MnCdSe2 (#6), +3% biaxial strain in (100), no Poisson relaxation by mBJ -> magnetic moment 0.0 μB per atom
VTi2HfO8 (#47), +5.4% shear, axes [010] and [001] by DFT-PBE -> magnetic moment 0.1 μB per atom
TaGaCu4O8 (#119) by DFT-PBEsol -> magnetic moment 0.3 μB per atom
Mg2GdCu9 (P63/mmc) by PBE+U -> magnetic moment 0.6 μB per atom; vs measured: saturation moment per atom 0.5833 μB (single crystal, in a saturating field, magnetisation isotherm)
AlVO3 (#148) by revPBE -> magnetic moment 0.4 μB per atom
FeNa2O3 (#36), (001) plane strained biaxially by +0.5% by LDA+U -> magnetic moment 0.0 μB per atom
Co2B (#140), with the lattice vectors of Mo2B by DFT (LDA) -> magnetic moment 0.9 μB per atom; vs measured: unstrained Co2B (Al2Cu type, I4/mcm): saturation moment per atom 0.507 μB (bulk magnetic measurements)
CrZrN2 (#164) by DFT-PBEsol (remark: not the ground state) -> magnetic moment 0.6 μB per atom
CoTaZrSi2 (#119) by DFT-PBE -> magnetic moment 0.3 μB per atom
Al2NiCo (#123) by DFT-PBEsol -> magnetic moment 0.1 μB per atom
NiCoZrSi2 (#119) by DFT (LDA) -> magnetic moment 0.0 μB per atom
RhFeGe (#189) by BLYP -> magnetic moment 0.9 μB per atom
NiFe (Pm-3m), on the lattice of NiZn by LAK -> magnetic moment 1.9 μB per atom; vs measured: unstrained NiFe (alloy, Fm-3m): saturation moment per atom 1.64 μB (magnetic induction)
LiCrAsBr (P3m1), on the lattice of LiCrAsI by TPSS -> magnetic moment 0.8 μB per atom
Co3Cu3O8 (#166) by DFT-PBEsol -> magnetic moment 0.2 μB per atom
Sn6Mn6Mg (#191), +2% biaxial strain in (0001), no Poisson relaxation by DFT-PBEsol -> magnetic moment 1.0 μB per atom